Cu₂Zn₂Al₄Te₉ in #5 / HISS / computed band gap by HISS 2.64 eV / computed excess of the least direct gap over the band gap by HISS 0.19 eV
LiMgP in #215 / HISS / computed band gap by HISS 2.59 eV / computed excess of the least direct gap over the band gap by HISS 0.00 eV [lab value: LiMgP (F-43m): optical gap = 2.43 eV (taken as a direct gap, at an unstated temperature)]